Task: estimate the r²SCAN+D3(BJ) result for Ga5 In1 Se3 Te3 (space group Cm) (biaxial ε∥ = +1%, (001) plane).
Answer: unit cell dimension a 17.32 Å, b 4.009 Å, c-axis length 10.43 Å, crystallographic density Dx 5.144 g cm⁻³, average nearest-neighbor distance ⟨dNN⟩ 2.514 Å and minimum first-shell coordination distance d_min of Te 2.634 Å

Q: What does TPSSh give for AgNCO (space group P21/m) (at 4.5 GPa)?
A: The computed Eg is 4.00 eV.

Q: What does hybrid DFT (HSE06) give for lead magnesium selenide (PbMgSe2) (space group Pmmn) ([010], [100] shear strain component = +3%)?
A: The computed Eg is 1.53 eV.

Task: estimate the DFT (r2SCAN) result for Mg2Ge2As3P (space group C2).
Answer: average of the 4 shortest interatomic distances from the Mg site 2.593 Å

Experimentally, C8H6N2O2S4 (P-1) at ambient pressure has a volume of 12.81 Å³/atom (298 K, diffraction).
Task: estimate the PET-OMat-S+D3(BJ) (machine-learned potential) result for C8H6N2O2S4 (space group P-1) (at 6 GPa).
Answer: atomic volume 9.6 Å3/atom

Task: estimate the hybrid DFT (HSE06) result for Br5 S1 Ta1 Tl2 (space group I4mm).
Answer: electron effective mass 1.13 m_0

Task: estimate the BLYP result for the Hf-Pt compound Hf3Pt (space group Cmcm) (in the unit cell of Hf3Co).
Answer: N(E) within ~0.2 eV of EF 1.078 states/eV per atom

Q: What does DFT (PBEsol) give for the Mn-Ir-Ga compound Mn3Ir4Ga (space group Pmmm) (biaxial ε∥ = -1.6%, (001) plane) (remark: doubtful)?
A: The atomic volume is 13.0 Å3/atom.

Q: What does rev-vdW-DF2 give for copper molybdenum bromide (Cu2MoBr6) (space group R-3)?
A: The N(E) within ~0.2 eV of EF is 0.497 states/eV per atom, the degree of spin polarisation around EF is 99.53 % and the largest local magnetic moment (spin contribution) is 1.773 μ_B.

Task: estimate the DFT (r2SCAN) result for Ag2SiSeTe2 (space group Cmc21) (+1.6% biaxial strain in the (100) plane).
Answer: electron effective mass 0.12 m_0

Task: estimate the MACE-MPA-0 (machine-learned potential) result for scandium vanadium chromium oxide (ScVCr2O6) (space group R3) (remark: not the ground state).
Answer: lowest zone-center optical phonon frequency (negative if imaginary) 216.1 cm-1

Q: What does DFT (LDA) give for copper mercury tin selenide (Cu2HgSnSe4) (space group I-4)?
A: The formation enthalpy is -0.25 eV atom⁻¹.